{"formula": "IrSr2(211) surface", "sg": "Fm-3m", "xc": "r²SCAN", "surface energy [J/m²]": 0.47}
{"formula": "Hf2CN4", "sg": "P-3m1", "xc": "HSE06", "calculated band gap [eV]": 3.53}
{"formula": "LiGa", "sg": "Fd-3m", "xc": "r2SCAN, with independent particles", "film's extinction coefficient k at 193 nm": 2.15, "film's refractive index n at 193 nm": 0.40, "thickness for an optical density of 3 at 193 nm [nm]": 55}
{"formula": "Ni4Al3Ge", "sg": "R3", "xc": "r²SCAN", "calculated band gap [eV]": 0.00}
{"formula": "anti-ThCr2Si2-type Er2BiO2", "sg": "I4/mmm", "xc": "r²SCAN", "contrast of the reflectance between polarisations at 633 nm [points]": 65, "mean ε2 of the transitions between bands from 800 to 2500 nm": 2.3, "mean absorption of a small sphere in water from 700 to 1350 nm [μm² per μm³]": 2.32, "mean absorption of a small sphere in water from 400 to 700 nm [μm² per μm³]": 28.5}
{"formula": "InScTe3", "sg": "Pnma", "xc": "DD-RSH-CAM with spin-orbit coupling", "calculated band gap [eV]": 1.17}
{"formula": "K3Nb(O2)4", "sg": "I-42m", "xc": "Miller's rule for second-harmonic generation (r2SCAN's χ⁽²⁾, scaled to HSE06's gap)", "phase-matched effective d at 1064 nm in the best direction [pm/V]": 0.00}
{"formula": "AlCa2O4", "sg": "I4/mmm", "xc": "r²SCAN", "energy of formation [eV per atom]": -2.98}
{"formula": "Ca2AsI", "sg": "R-3m", "xc": "r2SCAN+rVV10", "volume [Å³ per atom]": 30.4, "lab value": "volume 31.10 Å³/atom (diffraction)"}
{"formula": "koutekite (Cu5As2)", "xc": "r2SCAN, from the optical spectrum", "plasma energy of the free electrons [eV]": 4.80}
{"formula": "ScTlS2(0001) surface", "sg": "P63/mmc", "xc": "r2SCAN+rVV10", "remark": "may be polar", "surface energy [J/m²]": 0.94}
{"formula": "Hg6Hf(101) surface", "sg": "P4/mmm", "xc": "r²SCAN", "work function [eV]": 3.95}